Computed values

* RbCl2F (P4/mmm), +0.5% uniaxial strain along [100]: DFT-LDA calculated lowest direct band-gap energy E_dir 2.209 eV
* CsZnBiF6 (P312): PET-MAD-S 1.6 (machine-learned potential) (remark: without LO-TO splitting) ω_max(Γ) 432 cm^-1
* Ir2P2TeS (P21, monoclinic): hybrid DFT (HSE06) volume per atom 16.7 Å^3/atom
* BaB2ZrS3O3 (P1, triclinic): MACE-MPA-0 (machine-learned potential) volume per atom 17.8 Å^3/atom
* ScRhSi (P-62m): HSEsol calculated Eg 0.00 eV
* Pd2PtHf (P4/mmm, tetragonal): vdW-DF2 (remark: without LO-TO splitting) ω_max(Γ) 173 cm^-1
* Ge5C3 (Cm), +2% biaxial strain in the (001) plane, other dimensions held: optB88-vdW density of states N(E) averaged over approximately EF ± 0.2 eV 0.102 states/eV per atom
* LuLi2O6I (R-3, rhombohedral), at 8 GPa: vdW-DF-C09 calculated lowest direct band-gap energy E_dir 2.290 eV
* HfZrPtS6 (P3m1): hybrid DFT (HSE06) calculated Eg 1.32 eV
* B3N2As (I-4m2, tetragonal), +0.75% uniaxial strain along [110]: GFN1-xTB (tight binding) volume per atom 8.3 Å^3/atom
* ordered Rb0.5Li0.5Br (P4/nmm, tetragonal): WC formation energy from the elements -1.75 eV/atom
* VB2 (P63/mmc, hexagonal): DFT (r2SCAN) volume per atom 8.3 Å^3/atom; vs observed: VB2 (P6/mmm): volume = 7.82 Å³/atom (diffraction)
* KB2AsO6 (R-3, rhombohedral): DFT (r2SCAN) εs 6.5
* InGaAsSb (Pmm2, orthorhombic): PET-OMAD-S (machine-learned potential) volume per atom 28.4 Å^3/atom
* SnSr6O8 (Fm-3m, cubic): DFT (PBEsol) bulk elastic modulus 91 GPa
* AuKSeS (Pmc21, orthorhombic): DFT-LDA (remark: doubtful: it includes the strain energy of another functional's geometry) alloy formation enthalpy from the P4/mbm parent compounds KAuSe2 and KAuS2 3.024 meV atom⁻¹
* AgCu2SbTe4 (I-42m): SevenNet-l3i5 (machine-learned potential) formation energy from the elements -0.08 eV/atom
* ZrZnF6 (R-3, rhombohedral), +1.6% uniaxial strain along [0001]: DFT (r2SCAN) wavenumber of the lowest-lying optical phonon at the Brillouin zone centre (negative if imaginary) 20.55 cm^-1, mean high-frequency relative permittivity 2.115, long-wavelength refractive index n∞ averaged over polarisation directions 1.454, birefringence n∥ − n⊥ relative to the optic axis 0.009
* VS (Pnma, orthorhombic), -1% biaxial strain in the (001) plane: vdW-DF2 density of states N(E) averaged over approximately EF ± 0.2 eV 0.922 states/eV per atom, strain-induced change in total energy 2.252 meV atom⁻¹, mean in-plane stress σ∥ (positive = tensile) -1.848 GPa
* Bi2O2Se (I4/mmm, tetragonal), at 7.5 GPa: hybrid DFT (HSE06) calculated lowest direct band-gap energy E_dir 2.334 eV
* PtPdTi (P63/mmc, hexagonal): hybrid DFT (HSE06) (remark: doubtful: it includes the strain energy of another functional's geometry) formation energy from the elements -0.89 eV/atom
* KClF6 (R-3, rhombohedral), +0.75% uniaxial strain along [11-20]: r²SCAN+D3(BJ) wavenumber of the lowest-lying optical phonon at the Brillouin zone centre (negative if imaginary) 71.19 cm^-1, mean high-frequency relative permittivity 2.508, long-wavelength refractive index n∞ averaged over polarisation directions 1.584
* Ga3InSb3As (Pmm2, orthorhombic): SOGGA (remark: without LO-TO splitting) ω_max(Γ) 240 cm^-1
* Al3NiTa2 (P63/mmc, hexagonal): DFT (r2SCAN) density of states N(E) averaged over approximately EF ± 0.4 eV 0.415 states/eV per atom